DFT (PBE) predicts that Ga<sub>4</sub>PBi<sub>2</sub>Sb (I-42m) (pressurized to 0.5 GPa) has a volume of 29.2 Å³ per atom.
DFT (PBE) predicts that a 2D slab of WSSe (ε<sub>biax</sub> = -1% in plane) (remark: doubtful) has an ionization potential of 5.76 eV.
r2SCAN+D3(BJ) gives rhombohedral CsGeBr<sub>3</sub> (+1.5% shear deformation between [0001] and [11-20]) a hole mass (harmonic mean over directions) of 0.065 m_e.
Experimentally, unstrained TiO2 (rutile, P42/mnm) has a highest zone-centre phonon of 826 cm⁻¹ (B2g, highest Raman-active mode). DFT (PBEsol) predicts that rutile TiO<sub>2</sub> (P4<sub>2</sub>/mnm) (+1.8% shear deformation between [110] and [001]) (remark: without LO-TO splitting) has a top optical phonon of 797 cm⁻¹.
rigid-ion Morse (force field) gives Ba<sub>4</sub>Zr<sub>3</sub>SnO<sub>12</sub> (P4/mmm) ((001) plane strained biaxially by +1%) (remark: without LO-TO splitting) a top optical phonon of 837 cm⁻¹.
Experiment gives Nb3Si (Pm-3m) a volume of 18.79 Å³/atom (diffraction). DFT (PBE) predicts that Nb<sub>3</sub>Si (Pm-3m) has a volume of 17.0 Å³ per atom.
DFT-LDA gives Ge<sub>2</sub>SiN<sub>4</sub> (P2<sub>1</sub>/m) ((001) plane strained biaxially by +3%) a mean electron mass of 0.34 electron masses.
DFT (PBEsol) gives Sn4C3Ge (P3m1) (+0.75% biaxial strain in the (11-20) plane) a density of states within about 0.2 eV of the Fermi level of 0.263 states/eV per atom, an energy relative to the unstrained cell of 0.964 meV/atom and a mean in-plane stress, positive in tension of 1.420 GPa.
DFT (PBE) predicts that SbAuNiSn (P3m1) has an energy of formation of -0.21 eV per atom.
GFN1-xTB (tight binding) predicts that ordered In<sub>0.75</sub>Al<sub>0.25</sub>N (Pc) ((001) plane strained biaxially by +1%) has a volume of 16.2 Å³ per atom.
rVV10 gives GeSb<sub>2</sub>SeTe<sub>3</sub> (R3m) ((0001) plane strained biaxially by -0.5%) an energy relative to the unstrained cell of 0.349 meV/atom and a mean in-plane stress, positive in tension of -0.354 GPa.
HSE06@PBE predicts that SnSi<sub>5</sub>Ge<sub>6</sub> (C2) (uniaxially strained by +3% along [010]) (remark: doubtful: the step to a band edge, which was taken from another method's bands, may not hold here) has a calculated smallest direct gap of 0.895 eV.